1. InSc2AlN4 (P-4m2), +1.5% biaxial strain in the (001) plane: AM05 electron effective mass 0.30 m_e
2. tetragonal HfNbCN (No. 123): rev-vdW-DF2 formation energy -1.24 eV/atom
3. Ga2AsSb (P3m1): r²SCAN volume 25.9 Å³/atom
4. GeSe2, 2D slab, +3.2% biaxial strain in its plane: HSE06 calculated smallest direct gap 1.127 eV
5. 2H-AuAlO2, -1% biaxial strain in the (0001) plane: PBE calculated smallest direct gap 1.917 eV
6. rhombohedral PbHgSeTe (No. 160): MACE-MPA-0+D3(BJ) (machine-learned potential) (remark: without LO-TO splitting) highest zone-center phonon 140 cm-1
7. orthorhombic Nb4CN3 (No. 25), at 3 GPa: PBE density of states within about 0.2 eV of the Fermi level 0.388 states/eV per atom
8. Ba2SrTeO6 (R-3): r²SCAN electron effective mass 0.47 m_e
9. rhombohedral CsBrF6 (No. 148), -0.75% uniaxial strain along [0001]: PBEsol lattice constant a 7.983 Å, lattice constant c 7.932 Å, density 3.719 g/cm³, mean distance to the nearest neighbour 2.038 Å, shortest distance from Cs to its first shell of neighbours 3.141 Å, longest distance from Cs to its first shell of neighbours 3.241 Å [observed: unstrained CsBrF6 (R-3): a = 7.799, c = 7.963 Å (diffraction)]
10. monoclinic TiSiC2 (No. 8): r²SCAN calculated band gap 1.21 eV
11. monoclinic HfVO4 (No. 7), no spin: PBEsol volume 10.4 Å³/atom
12. hexagonal Ni4AlSi (No. 187): LDA calculated band gap 0.00 eV